Calculated properties

At the r2SCAN meta-GGA level, CaCu [Cmcm] shows an E_form of -0.11 eV/atom.
According to r2SCAN meta-GGA, CsCl-type ScCd (spin-unpolarized) has a mean atomic volume of 21.8 Å^3/atom.
According to r²SCAN+rVV10, KPdGa2Ge [C2221] has a calculated E_gap of 0.00 eV.
At the r²SCAN+rVV10 level, barite-type KClO4 shows a total magnetic moment per atom of 0.00 μB per atom.
At the r2SCAN meta-GGA level, murchisite (Cr5S6) [P-31c] shows a mean atomic volume of 16.6 Å^3/atom. Measurements on it find a volume of 16.21 Å³/atom (diffraction).
According to r2SCAN meta-GGA, KAu2Cd4 [I4/mmm] has a shear modulus μ of 17 GPa and a tensile modulus of 47 GPa.
At the r2SCAN meta-GGA level, Hf4BN2 [C2/m] shows a mass per unit volume of 12.72 g/cm³, a formation energy ΔEcp relative to the most competing phases of 62 meV per atom, a cohesive energy per atom of 7.27 eV/atom and an electronic density of states at the Fermi level N(EF) of 0.30 per eV per atom.
At the r2SCAN meta-GGA level, ZnP2 [Imm2] shows a shear modulus μ of 47 GPa and a tensile modulus of 119 GPa. Measurements on ZnP2 (P43212) find a shear modulus of 39.3 GPa (by ultrasound, on a single crystal).